Computed values

Formula  Symmetry  System  Method  Remark  Result  experimental value
Ag2MgSiTe4  I-42m  Na_Mg  the study of a defect (r2SCAN+rVV10, against HSE06's band edges)  -  ΔH_f of the defect at E_F = E_VBM + E_g/2 in its most favorable growth limit 0.16 eV  -
Gd3As2Te  P-3m1  -  r2SCAN+rVV10  the magnetic order is undecided  maximum local magnetic moment 7.06 μB; saturation magnetic polarisation J_s 0.00 T; absolute spin polarisation at the Fermi level 0.00 %; energy gain of the FM state over the most stable alternative spin configuration -13 meV per magnetic atom  -
Zn2AlO2N  Pca2_1  -  r2SCAN  -  D_calc 5.00 g cm⁻³; ΔE vs. competing phases 39 meV/atom; E_coh 4.49 eV atom⁻¹  -
Mg4NiRh3  R-3m  (11-20) surface  RPA, on RPBE's structures  -  hydrogen adsorption energy in the random phase approximation -0.80 eV  -
Sr5Nb4O15  P-3c1  -  HSE06  -  theoretical band-gap energy 4.47 eV  band gap = 4.04 eV (powder, diffuse reflectance onset)
AlSiSe  R-3m  -  r2SCAN  -  rigidity modulus 19 GPa; E-modulus 46 GPa  -
RbMg4As2P  P4/mmm  -  r2SCAN+rVV10  -  bulk modulus B_0 32 GPa  -
Ta2Be17  R-3m  (12-32) slab  r2SCAN  -  E_surf 2.79 J/m^2  -
Sc5AsSe4  Immm  -  PBEsol  -  rigidity modulus 48 GPa; E-modulus 122 GPa  -
D022 TiAl3  I4/mmm  -  r2SCAN  -  formation enthalpy -0.43 eV atom⁻¹  formation enthalpy = -142.3 kJ/mol (γ)
ZnAl2Se4  I-4  -  HSE06 with spin-orbit coupling where it matters, averaged at 300 K, over all directions  -  average hole effective mass (HSE06) 1.10 mₑ  -
ZrNb2Tc  Immm  (103) surface  r2SCAN  -  work function φ 3.47 eV  -
CaNiSi2  Cmcm  -  r2SCAN  -  bulk modulus B_0 102 GPa  -
Y5Au2Si2  Cmce  -  r2SCAN  -  formation enthalpy -0.84 eV atom⁻¹  -
Ni15BeSi24  P3m1  dilute Be impurity  r2SCAN  with the Be on Si  solution energy E_sol of the solute 0.42 eV; dopant ΔH_sol at saturation 0.92 eV; change in supercell volume induced by a single dopant atom -3.0 Å^3; E_b (solute–vacancy) 0.04 eV  -
Nb2Ru3Ge2  R3m  (11-20) slab  r2SCAN  -  work function φ 4.31 eV  -
Mg2Ge3O8  C2/m  (31-1) slab  r2SCAN  -  E_surf 1.06 J/m^2  -
V5Se4  C2/m  (001) surface  r2SCAN  -  adsorption energy of intact H2O (r²SCAN) -0.87 eV  -
Fe9Co7  Pm-3m  Be_i  r2SCAN  -  E_b of one added Be atom -3.39 eV; change in cell volume induced by one extra beryllium atom 10.9 Å^3; change in total magnetization of the cell upon insertion of one Be atom -0.50 μB  -
ThMgPb  I4/mmm  -  r2SCAN  -  total magnetic moment per atom 0.00 μ_B/atom  -
CsYZnSe3  Cmcm  -  G0W0 with spin-orbit coupling  -  theoretical band-gap energy 3.72 eV  band gap = 2.29 eV ((001) face, optical)
Hg5TeSe4  P3m1  -  r2SCAN+rVV10  -  formation enthalpy -0.20 eV atom⁻¹  -
HfTi6Sn4  R-3m  -  r2SCAN  -  formation enthalpy -0.40 eV atom⁻¹  -
ZrNbAl6  P4/mmm  (113) slab  r2SCAN  -  E_surf 1.85 J/m^2  -
glaserite-type K3ScV2O8  -  -  r2SCAN  -  bulk modulus B_0 56 GPa  -
Rb2SnSb2Se6  P-3  -  G0W0 with spin-orbit coupling  -  theoretical band-gap energy 1.47 eV  -
Y15NiGe16O56  Cm  -  r2SCAN  -  total magnetic moment per atom 0.01 μ_B/atom  -
LaIr4Ge6  I-42m  -  RPBE  −0.33 eV on another face  RPBE adsorption energy of OH -0.89 eV  -
Pd8B  Fm-3m  -  r2SCAN  -  total magnetic moment per atom 0.00 μ_B/atom  -
In7GaO12  C2/c  -  HSE06  -  formation enthalpy -1.65 eV atom⁻¹  -
LaMg5Ga2  Immm  -  r2SCAN+rVV10  -  bulk modulus B_0 51 GPa  -
Zr2S3  C2/m  -  r2SCAN+rVV10  -  rigidity modulus 52 GPa; E-modulus 129 GPa  -